{"formula": "TlBiS2", "sg": "R-3m", "xc": "HSEsol", "theoretical band gap Eg [eV]": 0.70, "experiment": "band gap = 0.4 eV"}
{"formula": "orthorhombic Ca2Ge", "case": "on the r2SCAN structure", "xc": "TASK", "theoretical band gap Eg [eV]": 1.15}
{"formula": "alpha-GaN", "xc": "PBEsol", "highest Γ-point phonon frequency including LO-TO splitting [cm^-1]": 717, "experiment": "zone-centre LO phonon = 740 cm⁻¹ (wurtzite, single crystal, 298 K, E1, Raman scattering)"}
{"formula": "rock-salt CoO", "sg": "Fm-3m", "xc": "PBEsol+U, on the crystal relaxed again in that", "highest Γ-point phonon frequency including LO-TO splitting [cm^-1]": 530, "ωLO(Γ) [cm^-1]": 530, "experiment": "zone-centre LO phonon = 546 cm⁻¹"}
{"formula": "orthorhombic GdFeO3", "xc": "PBE+D3", "lattice constant a [Å]": 5.646, "lattice constant b [Å]": 7.635, "length of lattice vector c [Å]": 5.315, "experiment": "a = 5.609, b = 7.669, c = 5.349 Å (diffraction, on the paper's own axes)"}
{"formula": "LiSrAl3N4", "sg": "P-1", "xc": "r2SCAN0", "theoretical direct band gap [eV]": 5.47}
{"formula": "Li", "sg": "Im-3m", "xc": "PBEsol, at 300 K with vibrations, on the crystal relaxed again in that", "V/N [Å³/atom]": 21.1, "experiment": "volume = 21.61 Å³/atom (293 K, diffraction)"}
{"formula": "CeRhAs", "sg": "Pnma", "xc": "revTPSS", "bulk modulus B [GPa]": 119, "experiment": "bulk modulus = 70 GPa (250 K, synchrotron powder XRD in a diamond anvil cell to 2.5 GPa)"}
{"formula": "cubic spinel CdIn2O4", "xc": "LDA", "V/N [Å³/atom]": 13.4, "experiment": "volume = 13.75 Å³/atom (diffraction)"}
{"formula": "osbornite (TiN)", "xc": "BEEF-vdW", "ωTO(Γ) [cm^-1]": 504}
{"formula": "MgCr2O4", "sg": "Fd-3m", "xc": "revPBE", "heat of formation [eV atom⁻¹]": -2.10, "experiment": "formation enthalpy = -2.641 eV/atom (298.15 K, assessed experimental thermochemistry)"}
{"formula": "TbMnO3", "sg": "Pnma", "xc": "HSEsol", "remark": "the highest of several in any direction", "ωLO(Γ) [cm^-1]": 755}
{"formula": "ZnSb2O6", "sg": "P42/mnm", "xc": "PBE", "V/N [Å³/atom]": 11.8, "experiment": "volume = 11.19 Å³/atom (diffraction)"}
{"formula": "fluorite-type BaF2", "xc": "SCAN", "C33 [GPa]": 94.4, "C44 [GPa]": 25.6, "C66 [GPa]": 25.6, "experiment": "C44 = 24.9 GPa (fluorite, single crystal)"}
{"formula": "Ba3V2O8", "sg": "R-3m", "xc": "HSEsol", "remark": "the highest of several in any direction", "ωLO(Γ) [cm^-1]": 974}
{"formula": "spinel HgIn2S4", "case": "on the r2SCAN structure", "xc": "evGW0", "theoretical direct band gap [eV]": 1.83, "experiment": "smallest direct gap = 1.75 eV (optical reflection)"}